Simulation summary

Q: What does PET-OMat-S (machine-learned potential) give for InPt₄Y [F-43m]?
A: The formation energy from the elements is -0.82 eV per atom.

Q: What does HSEsol give for AgGaSeTe [Cc] (at 6 GPa)?
A: The theoretical smallest direct gap is 1.461 eV.

In the lab, Ba2O6WZn (Fm-3m) shows a highest zone-centre phonon of 822 cm⁻¹ (powder, Raman).
Q: What does r2SCAN meta-GGA give for double perovskite Ba₂O₆WZn (remark: without LO-TO splitting)?
A: The highest Γ-point phonon frequency is 813 cm^-1.

Q: What does PET-OMat-S+D3(BJ) (machine-learned potential) give for Ba₃O₆Se [R-3]?
A: The volume per atom is 16.2 Å3/atom.

Q: What does DFT (PBEsol) give for K₂Mg₃Na₂P₄Zn [Fmm2] (remark: doubtful)?
A: The hole effective mass mh* harmonically averaged over directions is 0.691 mₑ.

Task: estimate the HSE06 hybrid DFT result for Au₂V₃ [I4/mmm].
Answer: volume per atom 14.7 Å3/atom

Q: What does DD-RSH-CAM give for CN₂O₂Y₂ [P-3m1] (biaxially strained by -3% in the (0001) plane)?
A: The theoretical smallest direct gap is 6.389 eV.

Task: estimate the HSE06 hybrid DFT result for GaNi₄Ti [Cmmm].
Answer: theoretical bandgap 0.00 eV

Task: estimate the HISS result for wolframite-type InO₄Ta (uniaxial strain ε = +1% along [010]).
Answer: theoretical bandgap 6.20 eV

Q: What does HSE06 hybrid DFT give for Ca₃Sn [Pm-3m]?
A: The volume per atom is 31.7 Å3/atom.

Q: What does DFT (PBEsol) give for C₂Mo₂SiTi [P6₃/mmc]?
A: The bulk elastic modulus is 260 GPa.

Task: estimate the LAK result for HfMgPd₂ [Fm-3m] (biaxially strained by +2% in the (111) plane).
Answer: D(E) averaged from about 0.2 eV below to about 0.2 eV above EF 0.546 states/eV per atom, mean Fermi speed 6.345 10⁵ m/s, strain-induced change in total energy 8.540 meV per atom and avg. in-plane stress (+ = tension) 3.711 GPa